## BaAuGe (No. 187)
LDA (VWN) results
DOS within ~0.2 eV of E_F: 0.845 states/eV per atom
Fermi-surface average of v_F: 3.515 10⁵ m/s

## CaRhNiSi2 (No. 119), +1.2% uniaxial strain along [110]
HSE06 results
remark: without LO-TO splitting
highest-frequency Γ mode without LO–TO splitting: 372 1/cm

## LiNiBr4 (No. 82)
SCAN+rVV10 results
remark: not the ground state; doubtful: it relaxed to a cell whose proportions differ from the given one's by over 8%
CBM effective mass: 2.40 m_e

## NiAs-type ScTe, -1% biaxial strain in the (11-20) plane
PBEsol results
DOS within ~0.2 eV of E_F: 0.783 states/eV per atom
total energy per atom referenced to zero strain: 1.840 meV per atom
mean in-plane stress σ_∥ (positive = tensile): -1.234 GPa

## LaLuNSeF (No. 12)
PET-MAD-S 1.6 (machine-learned potential) results
average volume per atom: 20 Å3/atom

## SiC (Imm2), +2.25% biaxial strain in the (010) plane
CHGNet 0.3.0 (machine-learned potential) results
total energy per atom referenced to zero strain: 12.37 meV per atom
mean in-plane stress σ_∥ (positive = tensile): 7.569 GPa

## NbRu2Al (No. 225), +0.5% uniaxial strain along [111]
SevenNet-0 (machine-learned potential) results
average volume per atom: 15 Å3/atom
expt.: unstrained NbRu2Al (Fm-3m): volume = 14.43 Å³/atom (diffraction)

## Fe3PdO (No. 221), on the lattice of Fe3PdN
PBEsol results
lowest zone-centre optic mode frequency (negative when imaginary): 127.8 1/cm

## ordered K0.5Rb0.5HF2 (No. 97)
HSE06 results
calculated E_g (direct): 8.992 eV

## CuZn2Al (No. 25)
OFR2 results
formation energy: 0.0 eV/atom

## MnNbPt2 (No. 123)
HSE06 results
elastic stiffness c13: 154.9 GPa
elastic stiffness c33: 346.0 GPa
elastic stiffness c44: 109.4 GPa
max. atomic spin moment m_s: 3.958 μB
Poisson's ratio (Hill): 0.292
polycrystalline longitudinal sound velocity: 4.663 km s⁻¹

## MnRuCoAl (No. 216)
PET-OMat-S (machine-learned potential) results
G_VRH: 109.2 GPa
Hill Young's modulus E_H: 279.6 GPa
elastic stiffness c11: 308.2 GPa
elastic stiffness c12: 164.7 GPa
elastic stiffness c44: 144.6 GPa
Poisson's ratio (Hill): 0.281

## Li2ZnGeS4 (No. 121)
PBEsol results
elastic stiffness c33: 64.43 GPa
elastic stiffness c44: 20.27 GPa
Poisson's ratio (Hill): 0.315
polycrystalline longitudinal sound velocity: 5.030 km s⁻¹
polycrystalline transverse sound velocity: 2.616 km s⁻¹
Debye temperature (elastic): 324.4 K

## MoRh2 (No. 71)
HSE06 results
polycrystalline transverse sound velocity: 3.414 km s⁻¹
Debye temperature (elastic): 470.9 K

## Co2MnIn (No. 225)
PBEsol results
remark: without LO-TO splitting
highest-frequency Γ mode without LO–TO splitting: 249 1/cm

## ordered AlP0.5As0.25Sb0.25 (No. 25), at 2 GPa
PBEsol results
remark: without LO-TO splitting
highest-frequency Γ mode without LO–TO splitting: 415 1/cm